Computed values

Formula & Symmetry & Functional & Average volume per atom [Å³/atom] & measured \\
\hline
SrGe2 & P6/mmm & MACE-MPA-0 (machine-learned potential) & 27 & SrGe2 (P-3m1): volume 25.11 Å³/atom (diffraction) \\
trigonal CMoSiW & P3m1 & WC & 12 & - \\